Simulation summary

Compound	Space group	Functional	Volume [Å³ per atom]	measured
Sn12Ge12O47S	Amm2, #38	B3LYP	11.1	-
UNiSi2	Cmcm, #63	DFT-r2SCAN	16.4	-
MnTiO4	Cmmm, #65	r2SCANh	9.7	-
RbErS2	R-3m, #166	DFT-r2SCAN	26.7	volume 26.67 Å³/atom (293 K, diffraction)
SrCa2N2	Pbcn, #60	r2SCAN+U	18.5	-
GaTi4O3	Cm	DFT-r2SCAN	11.8	-
BaHfSe3	Pnma, #62	DFT-r2SCAN	29.0	-
RbPb2I4Br	P21/c, #14	vdW-DF3-opt2	37.5	-
Li2MgO2	P42/nmc, #137	DFT-r2SCAN	9.7	-
Nb2WO8	Pmn21, #31	DFT-r2SCAN	14.0	-
Ca3MgGa6O12(O2)	Cm, #8	DFT-HSE06	15.1	-
Hf2Zr3Ru4Pt2	I4/mmm	DFT-r2SCAN	17.3	-